compound & space group & theory & mean atomic volume [Å³ per atom] & measured \\
\hline
MnNi$_2$Sb$_2$V & I$\bar{4}$2d, tetragonal & r2SCAN meta-GGA & 16.9 & - \\
BeGeP$_2$ & Pna2$_1$, orthorhombic & r2SCAN meta-GGA & 17.5 & - \\
CuGeSc & P$\bar{6}$2m, hexagonal & r2SCAN meta-GGA & 16.1 & - \\
Cs2Tl7F9 & R3 & r2SCAN meta-GGA & 23.8 & - \\
Cl$_6$CsLiTl$_2$ & P3m1, trigonal & rev-vdW-DF2 & 27.9 & - \\
BIrPt$_6$Rh$_2$ & R3m, rhombohedral & r2SCAN meta-GGA & 14.1 & - \\
LiBO2 & I-42d & r²SCAN0 & 7.0 & LiBO2 (P21/c): volume 9.26 Å³/atom (diffraction) \\
EuH$_6$Li$_2$Yb & P4/mmm, tetragonal & r2SCAN meta-GGA & 9.7 & - \\
A-site-ordered perovskite Cu$_3$LaO$_{12}$V$_4$ & - & r2SCAN meta-GGA & 9.9 & - \\
Cr4Se4Cl3F & R3m & r2SCAN meta-GGA & 21.2 & - \\
Cu$_3$La$_4$O$_{12}$Re & R3m, rhombohedral & r2SCAN meta-GGA & 15.2 & - \\
BiF$_5$K$_2$ & Pnma, orthorhombic & r²SCAN+rVV10 & 16.2 & - \\
InRe3Se4Br2 & C2/m & r²SCAN+rVV10 & 24.7 & - \\
Ac$_2$RaS$_4$ & Pnma, orthorhombic & HSE06 hybrid DFT & 30.8 & - \\
AuLu$_2$RhSb$_2$ & I$\bar{4}$2d, tetragonal & DFT (PBE) & 23.6 & - \\
KLi4Eu2P4 & Immm & r2SCAN meta-GGA & 19.8 & - \\